Computed values

Task: estimate the r²SCAN+rVV10 result for Hf5Sn2Te4S8 in C2/m.
Answer: volume 27 Å³ per atom

Task: estimate the r²SCAN+D4 result for Sb2Te3 in P21/m.
Answer: volume 31 Å³ per atom
When Sb2Te3 (R-3m) is measured, the volume is 31.97 Å³/atom (302 K, diffraction).

Q: What does r2SCAN give for Y3Au3Ga8 in Immm?
A: The volume is 19 Å³ per atom.

Task: estimate the r2SCAN result for RbHfTaO5 in C2/m.
Answer: volume 16 Å³ per atom

Task: estimate the HSE06 result for YH2BO4 in Fdd2.
Answer: volume 8 Å³ per atom

Task: estimate the r2SCAN result for MgRuGe in P4/nmm.
Answer: volume 17 Å³ per atom

Q: What does r²SCAN+rVV10 give for K3AuSe2 in R-3c?
A: The volume is 34 Å³ per atom.
As measured, it has a volume of 34.49 Å³/atom (diffraction).

Q: What does r2SCAN give for CsNaCuS3 in C2/m?
A: The volume is 23 Å³ per atom.

Task: estimate the r²SCAN+rVV10 result for RhAsTe in Pbca.
Answer: volume 20 Å³ per atom

Q: What does PBE give for chalcopyrite AgInSe2 in I-42d?
A: The volume is 29 Å³ per atom.
When it is measured, the volume is 27.27 Å³/atom (diffraction).

Q: What does r²SCAN+rVV10 give for Ba2SbI in Fm-3m?
A: The volume is 38 Å³ per atom.

Task: estimate the r2SCAN result for CsNa2AuO2 in Pnnm.
Answer: volume 20 Å³ per atom

Q: What does r2SCAN give for TbFeO3 in R3c?
A: The volume is 12 Å³ per atom.
As measured, TbFeO3 (Pnma) has a volume of 11.39 Å³/atom (diffraction).

Task: estimate the r2SCAN result for K4Mn7As6 in P-4m2.
Answer: volume 23 Å³ per atom

Task: estimate the r²SCAN+rVV10 result for NaF2 in C2/m.
Answer: volume 13 Å³ per atom

Q: What does PBE give for Cd2CrO4 in Fd-3m?
A: The volume is 14 Å³ per atom.

Task: estimate the r2SCAN result for ZrFeBe2 in R-3m.
Answer: volume 13 Å³ per atom

Task: estimate the r2SCAN result for NaCa2TiO4 in C2/c.
Answer: volume 12 Å³ per atom

Q: What does rev-vdW-DF2 give for C2HO2NS2 in P21/c?
A: The volume is 14 Å³ per atom.

Q: What does r2SCAN give for Li2FeVO4 in Cm?
A: The volume is 9 Å³ per atom.

Q: What does r2SCAN give for BaSrBe4P4 in P4/mmm?
A: The volume is 17 Å³ per atom.

Task: estimate the r²SCAN+rVV10 result for AcSn2Br7 in Pm.
Answer: volume 32 Å³ per atom

Task: estimate the r²SCAN+rVV10 result for Rb2CrCl4 in P21/c.
Answer: volume 30 Å³ per atom
When Rb2CrCl4 (I4/mmm) is measured, the volume is 29.78 Å³/atom (diffraction).

Task: estimate the PBE result for MnPdGe in P-62m.
Answer: volume 15 Å³ per atom
Experimentally, MnPdGe (P-62m) has a volume of 15.17 Å³/atom (diffraction).

Task: estimate the r²SCAN+rVV10 result for LaSbAs in C2/m.
Answer: volume 27 Å³ per atom

Q: What does r²SCAN+U give for BeAl2VO6 in P-1?
A: The volume is 9 Å³ per atom.

Task: estimate the r2SCAN result for WOCl3 in P-421m.
Answer: volume 24 Å³ per atom

Task: estimate the r2SCAN result for RuReO4 in P21.
Answer: volume 11 Å³ per atom

Q: What does r2SCAN give for LiCdInF6 in R3?
A: The volume is 14 Å³ per atom.

Q: What does r2SCAN give for Gd2Rh2Pd2P3 in I-4m2?
A: The volume is 17 Å³ per atom.

Task: estimate the r2SCAN result for SrLa2Ti2O7 in I4/mmm.
Answer: volume 13 Å³ per atom

Q: What does r²SCAN+rVV10 give for RbCuFeF6 in P1?
A: The volume is 15 Å³ per atom.